{"compound": "ordered Cd0.5Zn0.5O", "space_group": "P3m1, No. 156", "system": "+2% uniaxial deformation along [0001], cell otherwise fixed", "method": "PET-OMat-S+D3(BJ) (machine-learned potential)", "ΔE vs. the undeformed cell [meV per atom]": 3.425, "uniaxial stress (tension positive) [GPa]": 3.797}
{"compound": "WS3", "space_group": "P4/nmm, No. 129", "method": "DFT (PBE)", "remark": "doubtful", "c-axis length [Å]": 6.405}
{"compound": "ordered Sn0.5Si0.5O2", "space_group": "F-43m, No. 216", "method": "DFT (PBEsol)", "remark": "doubtful: it includes the strain energy of another functional's geometry", "E_f [eV/atom]": -2.04}
{"compound": "CuO", "system": "sheet, on the lattice of SnO", "method": "DFT-LDA", "average DOS within approximately ±0.4 eV of the Fermi level [states/eV per atom]": 0.434}
{"compound": "Ga3N2P", "space_group": "Amm2, No. 38", "method": "r2SCAN+rVV10", "remark": "doubtful: it includes the strain energy of another functional's geometry", "E_f [eV/atom]": -0.05}
{"compound": "Ta2W3C2N3", "space_group": "P3m1", "system": "+1% biaxial strain in the (0001) plane", "method": "DFT (PBEsol)", "average DOS within approximately ±0.2 eV of the Fermi level [states/eV per atom]": 0.167, "ΔE vs. the undeformed cell [meV per atom]": 5.249, "mean in-plane stress σ∥ (positive = tensile) [GPa]": 8.161}
{"compound": "PbFe2HfO6", "space_group": "R3", "method": "DFT (PBE)", "magnetization M [μB/atom]": 0.00}
{"compound": "tetragonal SiS2", "space_group": "I-42d", "system": "+0.8% biaxial strain in the (001) plane", "method": "revPBE+D3(BJ)", "remark": "doubtful: it relaxed to a cell whose proportions differ from the given one's by over 8%", "lowest zone-center optical phonon frequency (negative if imaginary) [cm-1]": 142.0}
{"compound": "RuO2", "space_group": "P42/mnm", "system": "+1% biaxial strain in the (001) plane", "method": "DFT-LDA", "mean atomic volume [Å³/atom]": 10.2, "experiment": "unstrained RuO2 (P42/mnm): volume = 10.46 Å³/atom (diffraction)"}
{"compound": "ordered Ge0.5Si0.5O2", "space_group": "P6_3mc, No. 186", "method": "HSE06@PBE", "calculated electronic band gap [eV]": 6.33}
{"compound": "SnGeS2Se2", "system": "sheet, uniaxial Δa/a0 = -1%, with a the shortest lattice vector", "method": "HSE06@PBE", "calculated smallest direct gap [eV]": 1.043}
{"compound": "HfZrO4", "space_group": "Pc", "method": "MACE-MPA-0 (machine-learned potential)", "E_f [eV/atom]": -3.63}
{"compound": "rutile TiO2", "space_group": "P42/mnm", "system": "-1.5% biaxial strain in the (110) plane", "method": "DFT (PBEsol)", "mean atomic volume [Å³/atom]": 10.1, "experiment": "unstrained TiO2 (P42/mnm): volume = 10.39 Å³/atom (diffraction)"}
{"compound": "GeSnO4", "space_group": "P-6m2", "method": "MACE-MPA-0 (machine-learned potential)", "E_f [eV/atom]": -1.51}
{"compound": "Zr3TaS8", "space_group": "P2/m, No. 10", "method": "SCAN", "remark": "doubtful: the average over energy may be far from the value at the Fermi level itself, and can even change the other way", "average DOS within approximately ±0.4 eV of the Fermi level [states/eV per atom]": 0.265}
{"compound": "VO2", "system": "sheet", "method": "DFT-LDA", "average DOS within approximately ±0.2 eV of the Fermi level [states/eV per atom]": 0.534, "degree of spin polarisation around EF [%]": 89.38, "largest atomic spin magnetic moment [Bohr magnetons]": 0.731}